Simulation summary

PET-MAD-S 1.6 (machine-learned potential) gives Ca1 F5 Zn1 in No. 15 (remark: without LO-TO splitting) a top zone-centre optical mode of 577 1/cm.

MACE-MPA-0 (machine-learned potential) gives Ti2CrMn2Fe in C2/m (remark: without LO-TO splitting) a top zone-centre optical mode of 361 1/cm.

DFT-PBEsol gives SiO2 (silica) in No. 82 (remark: without LO-TO splitting) a top zone-centre optical mode of 1162 1/cm. Experiment gives SiO2 (rutile (stishovite), P42/mnm) a highest zone-centre phonon of 967 cm⁻¹ (Raman scattering).

PBEsol0 predicts that rhombohedral aluminum carbide (remark: without LO-TO splitting) has a top zone-centre optical mode of 901 1/cm. Measurements on it find a highest zone-centre phonon of 864 cm⁻¹ (the highest of six Raman-active modes, at room temperature, by Raman spectroscopy, on a powder).

DFT-HSE06 gives hcp Ru in P63/mmc (-1.5% uniaxial strain along [0001]) (remark: without LO-TO splitting) a top zone-centre optical mode of 281 1/cm.

DFT (LDA) gives Cs2HgI in Cmcm (remark: without LO-TO splitting) a top zone-centre optical mode of 87 1/cm.

PET-OMAD-S (machine-learned potential) gives MoAl5 in Amm2 (remark: without LO-TO splitting) a top zone-centre optical mode of 374 1/cm.

DFT-r2SCAN predicts that Nb1 Pt1 Ru2 in No. 123 ([100]–[001] shear strain: +2.25%) (remark: without LO-TO splitting) has a top zone-centre optical mode of 216 1/cm.